r2SCAN+U+rVV10 run on monoclinic Li7V2O2Cl9 (C2/m) (remark: the magnetic order is undecided) finished: largest local moment = 1.51 μ_B, net magnetization = 0.14 T, magnetic energy difference ΔE = E_other − EFM (lowest-energy other order) = 0.0 meV per magnetic atom
r²SCAN run on tetragonal LaScGe (I4/mmm) finished: largest local moment = 0.26 μ_B, net magnetization = 0.15 T, magnitude of the spin polarisation of the Fermi-level density of states = 61 %
r²SCAN run on rhombohedral NaSrFe2O6 (R3) (remark: the magnetic order is undecided) finished: largest local moment = 2.48 μ_B, net magnetization = 0.10 T
r²SCAN run on cubic VPt3 (Pm-3m) finished: largest local moment = 1.69 μ_B, net magnetization = 0.27 T, magnitude of the spin polarisation of the Fermi-level density of states = 62 % [experimental value: saturation moment per atom 0.0253 μB (Cu3Au type, atomically ordered); VPt3 (phase not stated): ordered moment 1 μB (for V, 1.7 K, atomically ordered)]
r²SCAN run on tetragonal Sr5Mn2Sn2Te3 (I4/mmm) finished: largest local moment = 4.25 μ_B, net magnetization = 0.00 T, magnetic energy difference ΔE = E_other − EFM (lowest-energy other order) = -206.4 meV per magnetic atom
GGA-PBE run on tetragonal CsFeP (P4/nmm) finished: largest local moment = 0.15 μ_B, net magnetization = 0.02 T, magnitude of the spin polarisation of the Fermi-level density of states = 12 %, magnetic energy difference ΔE = E_other − EFM (lowest-energy other order) = 0.0 meV per magnetic atom
r²SCAN run on orthorhombic Ba2La2Cu2ZnSiO10 (Fmm2) finished: largest local moment = 0.50 μ_B, net magnetization = 0.00 T, magnetic energy difference ΔE = E_other − EFM (lowest-energy other order) = -97 meV per magnetic atom
r2SCAN+U run on MnPa2O6 (Cmcm) finished: largest local moment = 4.36 μ_B, net magnetization = 0.00 T, magnetic energy difference ΔE = E_other − EFM (lowest-energy other order) = -1 meV per magnetic atom
GGA-PBE run on EuNi2Si2 (I4/mmm) finished: largest local moment = 6.57 μ_B, net magnetization = 0.00 T, magnitude of the spin polarisation of the Fermi-level density of states = 0.0 %, magnetic energy difference ΔE = E_other − EFM (lowest-energy other order) = -17 meV per magnetic atom
r2SCAN+U run on tetragonal MnSbO4 (I41md) (remark: the magnetic order is undecided) finished: largest local moment = 3.40 μ_B, net magnetization = 0.71 T, magnitude of the spin polarisation of the Fermi-level density of states = 100 %, magnetic energy difference ΔE = E_other − EFM (lowest-energy other order) = 1.9 meV per magnetic atom
r2SCAN+rVV10 run on orthorhombic CsYMnSe3 (Cmcm) finished: largest local moment = 4.13 μ_B, net magnetization = 0.00 T, magnetic energy difference ΔE = E_other − EFM (lowest-energy other order) = -68 meV per magnetic atom
r2SCAN+rVV10 run on orthorhombic Eu2IBrF2 (Pmma) finished: largest local moment = 6.77 μ_B, net magnetization = 1.15 T, magnetic energy difference ΔE = E_other − EFM (lowest-energy other order) = 0.0 meV per magnetic atom
r2SCAN+U run on monoclinic CaMnGe2O6 (C2/c) finished: largest local moment = 4.21 μ_B, net magnetization = 0.00 T, magnetic energy difference ΔE = E_other − EFM (lowest-energy other order) = -8 meV per magnetic atom [experimental value: ordered moment 4.17 μB (for Mn, 2 K, neutron powder diffraction)]
r²SCAN run on CuNiF4 (P21/c) finished: largest local moment = 1.70 μ_B, net magnetization = 0.19 T, magnetic energy difference ΔE = E_other − EFM (lowest-energy other order) = -17 meV per magnetic atom
r²SCAN run on monoclinic Ni11Zn (C2/m) finished: largest local moment = 0.82 μ_B, net magnetization = 0.66 T, magnitude of the spin polarisation of the Fermi-level density of states = 68 %, magnetic energy difference ΔE = E_other − EFM (lowest-energy other order) = 46 meV per magnetic atom
r²SCAN run on tetragonal K4Cu3MnF12 (P42/mmc) (remark: the magnetic order is undecided) finished: largest local moment = 3.98 μ_B, net magnetization = 0.13 T, magnetic energy difference ΔE = E_other − EFM (lowest-energy other order) = -74 meV per magnetic atom
r²SCAN run on rhombohedral Ca2CdIrO6 (R-3) finished: largest local moment = 1.16 μ_B, net magnetization = 0.00 T, magnetic energy difference ΔE = E_other − EFM (lowest-energy other order) = -26 meV per magnetic atom
r²SCAN run on tetragonal Mn6FeOsIr2 (I41md) finished: largest local moment = 3.70 μ_B, magnetic energy difference ΔE = E_other − EFM (lowest-energy other order) = -294 meV per magnetic atom
r2SCAN+U run on CoMn2F6 (Immm) finished: largest local moment = 4.39 μ_B, net magnetization = 0.81 T, magnetic energy difference ΔE = E_other − EFM (lowest-energy other order) = -13 meV per magnetic atom
GGA-PBE run on monoclinic KVP2S7 (C2) finished: largest local moment = 1.57 μ_B, net magnetization = 0.00 T, magnetic energy difference ΔE = E_other − EFM (lowest-energy other order) = -5 meV per magnetic atom
r2SCAN+U run on monoclinic Ba4Ni3O9 (C2) (remark: the magnetic order is undecided) finished: largest local moment = 1.68 μ_B, net magnetization = 0.10 T, magnetic energy difference ΔE = E_other − EFM (lowest-energy other order) = 0.0 meV per magnetic atom
r2SCAN+U run on orthorhombic LiMnSiO4 (Cmcm) finished: largest local moment = 3.31 μ_B, net magnetization = 0.00 T, magnetic energy difference ΔE = E_other − EFM (lowest-energy other order) = -2 meV per magnetic atom
r2SCANh run on beta-Fe2O(PO4) finished: largest local moment = 3.80 μ_B, net magnetization = 0.00 T, magnetic energy difference ΔE = E_other − EFM (lowest-energy other order) = -58 meV per magnetic atom [experimental value: Fe2O(PO4) (Pnma): ordered moment 4.22 μB (for Fe, the larger of two iron sites, at 12.1 K)]
r²SCAN run on hexagonal TiNiP (P-62m) finished: largest local moment = 0.27 μ_B, net magnetization = 0.14 T, magnitude of the spin polarisation of the Fermi-level density of states = 23 %, magnetic energy difference ΔE = E_other − EFM (lowest-energy other order) = 5 meV per magnetic atom